At the evGW@r²SCAN level, CO$_2$-III (Cmce) shows a calculated smallest direct gap of 12.15 eV.
At the HSE06 level, Ga$_2$S$_3$ (Cm) (+1.6% [001] uniaxial strain) shows a calculated smallest direct gap of 2.597 eV. Measurements on unstrained Ga2S3 (Cc) find a band gap of 2.8 eV.
At the HISS level, C6H7NSe3 (P21/m) shows a calculated smallest direct gap of 2.054 eV.
At the HSE06 level, SrTaH$_7$ (P2$_1$/m) shows a calculated smallest direct gap of 2.661 eV.
According to vdW-DF-cx, C12H10P2Te2 (P1) has a calculated smallest direct gap of 0.864 eV.
At the B3LYP level, KInS (Cmcm) shows a calculated smallest direct gap of 1.339 eV.
According to GW (G0W0 from r²SCAN), B1 YN (biaxial ε$_∥$ = +0.8%, (110) plane) has a calculated smallest direct gap of 1.258 eV. As measured, unstrained YN (Fm-3m) has a smallest direct gap of 1.45 eV (powder, optical absorption edge).
At the sX-LDA level, BeHg2SSe2 (Imm2) shows a calculated smallest direct gap of 0.631 eV.
According to HLE17, C3H6N8 (P-1) has a calculated smallest direct gap of 4.385 eV.
According to HSE06, CdGa4As4Se (R3m) (+2% uniaxial strain along [11-20]) has a calculated smallest direct gap of 1.035 eV, an energy relative to the unstrained cell of 2.884 meV/atom and a uniaxial stress, positive in tension of 2.051 GPa.
At the HSE06@PBE level, thiogallate-type CdAl$_2$Se$_4$ (biaxial ε$_∥$ = +0.8%, (001) plane) shows a calculated smallest direct gap of 2.932 eV. In experiments on CdAl2Se4 (I-4), the optical gap is 2.95 eV (assuming a direct transition, at room temperature, by optical transmittance and reflectance, on a single crystal).
According to B3LYP, CaZn2O3 (Immm) has a calculated smallest direct gap of 4.019 eV.